Calculated properties

With r²SCAN, we obtain for V_{Pt}[0] in orthorhombic CoPtTiW (Pmmm, orthorhombic) (32-atom supercell, elemental reference states) a defect formation energy of 4.00 eV.

With HISS, we obtain for monoclinic FeP4Ru(110) surface (P2/m, monoclinic) (12.2 Å slab) (remark: doubtful: it includes the strain energy of another functional's geometry) an E_surf of 2.04 J/m^2.

With r²SCAN, we obtain for the (110) surface of LaTa2Fe3 (P4/mmm) (6.4 Å film) a slab thickness d between the centres of the outermost atoms of 5.649 Å.

With HSE, we obtain for As substituting for P in ScAgP2O7 (C2) (1 in 6) a calculated max. energy gap near EF of 4.548 eV and a calculated E_gap (HOMO-LUMO) of 4.548 eV.

Calculations on orthorhombic Ge2IrPd (Pmn21, orthorhombic) with GGA-PBEsol yield a N(E) within ~0.2 eV of EF of 0.183 states/eV per atom, a GH of 79.92 GPa, a VRH-averaged elastic modulus E of 208.2 GPa, a VRH Poisson's ratio of 0.303, a polycrystalline longitudinal sound velocity of 4.880 km/s and a speed of sound (shear waves, polycrystal) of 2.596 km/s.

With BLYP, we obtain for Pb_{Al} in monoclinic AlNi4 (C2/m, monoclinic) (1 in every 6 substituted) (remark: doubtful: it includes the strain energy of another functional's geometry) a substitutional energy of 3.42 eV.

With HSE, we obtain for LaFe2AlO6 (Imm2) an E_form of -2.38 eV atom⁻¹.

With HSE, we obtain for cubic NbRhTaTi (F-43m, cubic) (remark: doubtful: it includes the strain energy of another functional's geometry) an E_form of -0.40 eV atom⁻¹.

With DFT-LDA, we obtain for Si substituting for Cu in B2 PdCu (Pm-3m) (12.5% Si) a N(E) within ~0.4 eV of EF of 0.320 states/eV per atom.

Calculations on BaPd2Ga (R-3m) with PET-OMat-S (machine-learned potential) yield an atomic volume of 24.4 Å³/atom.

With LDA+U, we obtain for Se_{Fe}[0] in monoclinic FFeO3Se (P21/c, monoclinic) (48 atoms per supercell) (remark: not the ground state) a M_tot per cell of 34 Bohr magnetons and a largest single-site spin moment (m_max) of 4.176 Bohr magnetons.

Calculations on monoclinic ScSe2(001) surface (C2/m, monoclinic) (15.7 Å slab) with r2SCAN+rVV10 yield an E_surf of 0.53 J/m^2.

With MACE-MPA-0 (machine-learned potential), we obtain for monoclinic Al2Ba6Cu3Ga19 (C2, monoclinic) (middle dopant pair) a pair association energy (negative favors association) of 0.005 eV.

With SOGGA, we obtain for hexagonal AgLaPb(11-20) surface (P63mc, hexagonal) (4.9 Å slab) an electron affinity χ of 3.72 eV.

Calculations on the (100) surface of HgZn4S3Se2 (Imm2) (7.9 Å film) with HSE yield an E_surf of 0.35 J/m^2.

With HISS, we obtain for tetragonal MgScZr(100) surface (P4/nmm, tetragonal) (8.0 Å slab) a N(E) within ~0.2 eV of EF of 0.872 states/eV per atom.

Calculations on cubic MoPd12(001) surface (Im-3, cubic) (11.0 Å slab) with HSE yield a calculated energy gap of 0.00 eV.

Calculations on monoclinic ordered Sn0.25Ge0.75S0.5Te0.125Se0.375 (Cm, monoclinic) with GGA-PBEsol yield a ρ of 5.468 g/cm3, an average distance from each atom to its closest neighbor of 2.661 Å, a length of lattice vector a of 26.58 Å, a unit-cell parameter b of 3.932 Å, a length of lattice vector c of 6.800 Å and a lattice angle β of the conventional cell of 94.99 degrees.

With HSE, we obtain for tetragonal CdSn3Te4 (P4/mmm, tetragonal) a calculated energy gap of 0.00 eV. When CdSn3Te4 (rock salt, Fm-3m) is measured, the optical gap is 0.8 eV (film, 298 K, direct, approximate, optical transmission).

With r²SCAN, we obtain for A15 GeMo3 (Pm-3n, cubic) a N(E) within ~0.4 eV of EF of 0.484 states/eV per atom.

Calculations on cubic IrMgNiSc(110) surface (F-43m, cubic) (11.0 Å slab) with HSE (remark: doubtful: it includes the strain energy of another functional's geometry) yield an E_surf of 1.65 J/m^2.

Calculations on triclinic ordered Zr0.5Ti0.5Te3 (P-1, triclinic) with HSE06+D3(BJ) (remark: doubtful: it includes the strain energy of another functional's geometry) yield an E_form of -0.71 eV atom⁻¹.

With GGA-PBEsol, we obtain for tetragonal In3Ru(100) surface (P42/mnm, tetragonal) (17.5 Å slab) an E_surf of 1.55 J/m^2.

With GGA-PBEsol, we obtain for a (010) film of Ag2AlMn2S6 (~10 Å thick, indexed on the ordered crystal's axes, outermost S replaced by O) a total magnetic moment per atom of 0.51 Bohr magnetons per atom.

With GGA-PBEsol, we obtain for Ir_{Sr} in orthorhombic strontium stannate (Imma, orthorhombic) (1 in every 8 substituted) a substitutional energy of 10.70 eV.

With HSE, we obtain for trigonal Hg2Se3Zn (P3m1, trigonal) a calculated smallest direct gap of 0.363 eV.

With r²SCAN, we obtain for cubic Al5S8(001) surface (F-43m, cubic) (4.9 Å slab) an average distance from each atom to its closest neighbor of 2.297 Å, a slab thickness d between the centres of the outermost atoms of 2.811 Å and a minimum nearest-neighbour distance of 2.288 Å.

With GGA-PBEsol, we obtain for monoclinic N2TiVZr6 (Cm, monoclinic) a calculated energy gap of 0.00 eV.

Calculations on BaAg2 (P6/mmm) with PET-MAD-S 1.6 (machine-learned potential) yield an atomic volume of 29.4 Å³/atom. In experiments on BaAg2 (Imma), the volume is 28.16 Å³/atom (diffraction).

Calculations on CrNi7 (P-6m2) with HSE (remark: doubtful: the cell isn't fully relaxed) yield a N(E) within ~0.4 eV of EF of 0.331 states/eV per atom, a spin polarisation near the Fermi level of -21.45 % and a largest single-site spin moment (m_max) of 3.699 Bohr magnetons.

Calculations on monoclinic Pb3SeTe2(010) surface (C2/c, monoclinic) (20.2 Å slab) with GGA-PBEsol yield an ionization potential (IP) of 4.64 eV.

Calculations on a neutral Li interstitial in NaAgCl6 (P-1) (32-atom cell, from the pure elements) with BEEF-vdW (remark: doubtful: it includes the strain energy of another functional's geometry) yield a defect formation energy of -3.28 eV.